Benchmark for CrSb2 (I4/mcm)

Net moment
- calculated, LDA: 0.703 μB/atom
- calculated, HSE06: 1.188 μB/atom
- calculated, SCAN: 1.074 μB/atom
- calculated, r2SCAN: 1.029 μB/atom
- calculated, OFR2: 0.701 μB/atom
- calculated, PBEsol+SOC: 0.819 μB/atom
- calculated, PBEsol: 0.631 μB/atom
- measured: 0.4 μB (saturation moment per atom, saturation moment)